compound	space group	case	expt.	functional	remark	ionisation energy [eV]
Ag2Zn2TeO6	C2/m	(010) face, slab thickness = 9.2 Å	-	r²SCAN	-	5.35
alpha-SnSe	Pnma	sheet, 2 layers	SnSe (orthorhombic (GeS-type, Pnma)): ionisation energy 4.92 eV ((100) face, XPS secondary cut-off)	rev-vdW-DF2	-	4.52
HgZnSSe	Pm	(010) face, slab thickness = 6.0 Å	-	HSE06	-	6.31
Pb3Sn2Se5	R-3m	(11-20) face, slab thickness = 4.3 Å	-	HSE06	-	5.01
Ag2HgGeSe3Te	Cm	(010) face, slab thickness = 12.6 Å	-	GGA-PBEsol	-	5.50
La2Zr2O5Te2	I4/mmm	(101) face, slab thickness = 8.1 Å	-	N12	-	3.24
MgZn4Se4Te	Imm2	(010) face, slab thickness = 6.1 Å	-	r²SCAN	-	5.48
Ti2Sn3S4Se6	Cm	2D form, 2-layer slab	-	r2SCAN+D3(BJ)	doubtful	6.12
Cu2GaAsSe4	I-42m	(100) surface, 5.7 Å film	-	BEEF-vdW	-	6.00
CoSb2O3Br2	-	2D form	-	r2SCAN+rVV10	-	5.74
CsAlH2	Cmcm	(100) face, slab thickness = 8.9 Å	-	r²SCAN	-	2.25
PbSnSTe	P21/m	(110) face, slab thickness = 11.0 Å	-	r²SCAN	-	4.56
Tl2Cu2HfS4	C2/m	(010) face, slab thickness = 7.4 Å	-	LDA	-	5.25
Bi2S2Se	R-3m	2D form, 1 monolayer	-	r2SCAN+D4	-	6.62
BaZnTiSe4	P4/nbm	(101) surface, 9.6 Å film	-	HSE06	-	5.71
BaAgF5	P-1	(010) face, slab thickness = 13.5 Å	-	GGA-PBEsol	-	8.30
Cs2NH5	Cm	(010) face, slab thickness = 6.6 Å	-	r²SCAN	-	3.54
ordered Ba0.5Ca0.5O	Pnma	(010) face, slab thickness = 5.5 Å	-	HSE06	-	3.33
Sr2HfTe4	Pbam	(100) surface, 8.2 Å film	-	LAK	-	4.75
SrSnS2	Pmn21	(110) face, slab thickness = 11.7 Å	-	MS-B86bl	-	2.94
Sn2TeSe6	-	neutral Te on the Sn site in a sheet, periodic cell with 27 atoms	-	r²SCAN	-	5.81
WO2Cl2	-	S-for-Cl substitution in a sheet, 12.5% S substitution	-	HISS	doubtful	8.27
MgZn2Te3	Cc	(010) face, slab thickness = 19.8 Å	-	HSE12s	-	5.90
ordered Ge0.8Si0.2	I41/amd	(001) face, 14.0 Å thick hydrogen-passivated film	-	r²SCAN	-	4.72